Simulation summary

formula & symmetry & case & measured & method & remark & result \\
\hline
CaLaPt$_4$ & F-43m & Ni$_{Pt}$ center, substituted fraction x = 1/16 & - & HSE12 & - & density of electronic states g(E) within roughly 0.4 eV on either side of the Fermi level 0.488 states/eV per atom \\
TaCo & P6$_3$/mmc & - & - & mBEEF & - & density of electronic states g(E) within roughly 0.4 eV on either side of the Fermi level 1.099 states/eV per atom \\
Pb3SnS4 & Pmn21 & neutral Sn-on-Pb antisite (site 1 of 2), 32-atom cell & - & HSE06 & - & calculated widest band gap in the vicinity of the Fermi level 1.229 eV; calculated energy gap between occupied and unoccupied states 1.229 eV \\
B19 VPt & Pmma & - & - & r2SCAN & - & density of electronic states g(E) within roughly 0.2 eV on either side of the Fermi level 0.966 states/eV per atom; mean Fermi velocity ⟨v$_F$⟩ 3.291 10⁵ m/s \\
(11-20)-oriented BaPdGe$_2$ surface & R-3m & 12.8 Å thin film & - & r2SCAN+SOC & - & electron work function 3.29 eV \\
La$_5$Ag$_4$Al & P4/mmm & - & - & r2SCAN+D4 & - & density of electronic states g(E) within roughly 0.4 eV on either side of the Fermi level 0.918 states/eV per atom \\
(1 1 0)-oriented Li$_2$Ta$_3$N$_5$ surface & C2/m & 7.7 Å thin film & - & PBEsol & - & ionization energy 3.19 eV \\
KYIn$_2$I$_6$ & R3 & neutral Y$_{In}$ center (site 1 of 2), 30-atom supercell, elemental reference states & - & r2SCAN+D3(BJ) & doubtful: it includes the strain energy of another functional's geometry & formation energy -0.31 eV \\
NbVS$_5$ & P2$_1$/m & Ta$_{V}$ center, substituted fraction x = 1/4 & - & r2SCAN & doubtful: it includes the strain energy of another functional's geometry & substitution energy E$_{sub}$ -1.70 eV \\
FrMnSb & P4/nmm & Si$_{Sb}$ center, substituted fraction x = 1/8 & - & r2SCAN+rVV10 & - & net spin magnetic moment per cell 0.977 Bohr magnetons; largest atomic spin magnetic moment 4.376 Bohr magnetons \\
Sc2Zn2Sn & P4/mbm & (100) surface, 6.8 Å film & - & r2SCAN & - & density of electronic states g(E) within roughly 0.2 eV on either side of the Fermi level 0.663 states/eV per atom \\
(0 0 1)-oriented MnP-type NiSi surface & - & 8.3 Å thin film & bulk NiSi (Pnma): band gap 0 eV (a metal, no gap) & HSE06 & - & calculated band gap 0.00 eV \\
Mn5Al & Cmmm & - & - & PBEsol & - & B$_0$ 212 GPa \\
ordered Ni$_3$In$_{0.5}$Ga$_{0.5}$ & P4/mmm & neutral In$_{Ni}$ center (next to 4 In and 8 Ni), supercell of 32 atoms & - & PBEsol+DMFT & - & highest long-lived on-site d-electron moment in the paramagnetic (PM) phase 0.212 Bohr magnetons; largest instantaneous d-shell moment m$_{inst}$ 1.021 Bohr magnetons \\
ScTaRuIr & F-43m & Hf$_{Ta}$ center, substituted fraction x = 1/8 & - & r2SCAN+SOC & - & substitution energy E$_{sub}$ -1.20 eV \\
BaRhIrSn$_2$ & P4/nmm & neutral Ir$_{Rh}$ center, supercell of 30 atoms & - & rVV10 & - & density of electronic states g(E) within roughly 0.4 eV on either side of the Fermi level 0.671 states/eV per atom \\
fergusonite GdNbO$_4$ & - & C$_{O}$ center (3-fold site), substituted fraction x = 1/16 & - & PBEsol & - & net spin magnetic moment per cell 30 Bohr magnetons; largest atomic spin magnetic moment 6.894 Bohr magnetons \\
InTaO$_4$ & Pnc2 & Ga$_{In}$ center, substituted fraction x = 1/4 & - & PBEsol & - & calculated widest band gap in the vicinity of the Fermi level 3.427 eV; calculated energy gap between occupied and unoccupied states 3.427 eV \\
ordered Mo$_{0.5}$W$_{0.5}$GeSi & Amm2 & - & - & PET-OMAD-S (machine-learned potential) & - & atomic volume 14.1 Å^3/atom \\
CaHgI₂ (112̄0) & R3̄m & slab thickness = 19.7 Å & - & HSEsol & - & calculated band gap 3.87 eV \\
KMo$_3$Te$_3$ & P6$_3$/m & - & - & PET-OMat-S (machine-learned potential) & - & B$_0$ 25 GPa \\
TaWMo$_2$C$_4$ & P3m1 & - & - & LDA & - & density of electronic states g(E) within roughly 0.2 eV on either side of the Fermi level 0.349 states/eV per atom \\
V$_5$Cu & C2/m & Zn$_{Cu}$ center, substituted fraction x = 1/4 & - & r2SCAN+SOC & - & density of electronic states g(E) within roughly 0.4 eV on either side of the Fermi level 1.110 states/eV per atom \\
FePt2Ni6 & C2/m & (001) surface, 7.2 Å film & - & HSE06 & - & electron work function 4.67 eV \\
calcium titanate-type MgAl$_2$O$_4$ & - & S$_{O}$ center (next to 2 Al and 2 Mg), substituted fraction x = 1/40 & - & LDA & doubtful: it includes the strain energy of another functional's geometry & substitution energy E$_{sub}$ 6.50 eV \\
ZrB$_2$ & - & (10-11) film, ~13 Å thick, outermost Zr replaced by Hf & - & HSE06 & - & calculated band gap 0.00 eV \\
(1 0 0)-oriented CaMnSb$_2$ surface & P4/nmm & 4.3 Å thin film & - & mBEEF & not the ground state; doubtful & electron spin polarization in an energy window around E$_F$ -31.93 % \\
Hf$_3$Ge$_2$ & P4/mbm & Sb$_{Hf}$ center (4-fold site), substituted fraction x = 1/18 & - & r2SCAN & - & density of electronic states g(E) within roughly 0.4 eV on either side of the Fermi level 0.507 states/eV per atom \\
(1 0 1)-oriented PdS surface & P4$_2$/mmc & 9.1 Å thin film & bulk PdS (P42/m): band gap 1.6 eV & HISS & - & calculated minimum vertical band gap 1.820 eV \\
(0 0 1)-oriented LiYS$_2$ surface & I4$_1$/amd & 11.0 Å thin film & - & PBEsol & - & ionization energy 4.95 eV \\
4Hb-TaS$_2$ & P6$_3$/mmc & sheet, 1 monolayer & TaS2 (P-3m1): work function 5.2 eV & LDA & - & electron work function 5.32 eV \\
CdHgOSe & Pca2$_1$ & - & - & PBEsol & without LO-TO splitting & highest Γ-point phonon frequency 439 cm⁻¹ \\